According to hybrid DFT (HSE06), trigonal InN₂Sc (#156) (external pressure of 6 GPa) has a theoretical lowest direct band-gap energy E_dir of 2.699 eV.

According to LAK, tetragonal BiO₆Sr₂Ti (#123) (remark: doubtful: it includes the strain energy of another functional's geometry) has an E_form of -2.63 eV per atom.

At the DFT (PBEsol) level, tetragonal BClCu₄N₂ (#123) shows an E_form of 0.14 eV per atom.

According to PBE+D3(BJ), trigonal GaInSe₂ (#164) ((0001) biaxial strain, ε_∥ = +2.4%, ε_⊥ = 0) has a mean nearest-neighbor separation of 2.596 Å, a minimum distance from Ga to its nearest neighbors of 2.549 Å and a longest Ga bond length in the first coordination shell of 2.635 Å.

At the DFT (PBE) level, HfZrNbN3 (P-3m1) (+2% uniaxial strain along [11-20]) shows a lattice constant c of 15.51 Å, a ρ_calc of 9.665 g/cc, a mean nearest-neighbor separation of 2.236 Å, a minimum distance from Zr to its nearest neighbors of 2.273 Å, a longest Zr bond length in the first coordination shell of 2.317 Å and a ⟨ε_⊥⟩ of -0.637 %.

According to HSE06@PBE, In2Ga2AlAs5 (Cm) (+1% uniaxial strain along [001]) has a theoretical lowest direct band-gap energy E_dir of 0.837 eV.

According to PBE+D3(BJ), beta-GaSe (P63/mmc) has an effective mass of electrons of 0.11 m_0. When it is measured, the electron mass is 1.6 m_e (hexagonal, along c).

According to GFN1-xTB (tight binding), hexagonal diamond Si (P63/mmc) has a cell volume per atom of 22.0 Å3/atom. When Si (Fd-3m) is measured, the volume is 20.02 Å³/atom (298 K, diffraction).

At the DFT (PBEsol) level, rhombohedral MgO₂Zn (#160) (ε_biax = +1.2% in the (0001) plane) (remark: doubtful) shows a harmonic average of the effective mass of holes over crystal directions of 0.683 m_0.

According to DFT (r2SCAN), monoclinic HfO₄Zr (#12) has a theoretical lowest direct band-gap energy E_dir of 4.877 eV.

At the PET-OMAD-S (machine-learned potential) level, CuIn4 (I4/mmm) (-1.5% uniaxial strain along [100]) shows a cell volume per atom of 22.0 Å3/atom.

According to DFT (r2SCAN), trigonal LaLu₂O₆Y (#164) has a theoretical lowest direct band-gap energy E_dir of 3.637 eV.

According to DFT (LDA), rhombohedral Al₃Ir (#166) (-1.6% axial strain in the [1-100] direction) has a theoretical band gap E_g of 0.00 eV.

According to DFT (LDA), tetragonal Bi₂Co₂TiZr (#115) (remark: doubtful) has an effective mass of electrons of 1.94 m_0.

At the DFT (r2SCAN) level, cubic O₃W shows an E_form of -2.27 eV per atom. As measured, it has a formation enthalpy of -843 kJ/mol, or -2.18 eV/atom (ReO3 type).

At the DFT (PBEsol) level, wurtzite AsGa shows a ρ_calc of 5.219 g/cc, a mean nearest-neighbor separation of 2.461 Å, an a-axis lattice constant of 4.011 Å, a lattice constant c of 6.607 Å and a shortest interatomic distance involving Ga of 2.461 Å. In experiments on AsGa (P63mc), a = 3.989, c = 6.564 Å (powder). In experiments on AsGa (F-43m), the density is 5.32 g/cm³ (semi-insulating).